compound  space group  functional  atomic volume [Å³ per atom]  measured
Li2SiSe3  Cmc21, #36  r2SCAN meta-GGA  23.2  -
AgNCO  P21/m, #11  HSE06+D3  16.0  volume 14.89 Å³/atom (diffraction)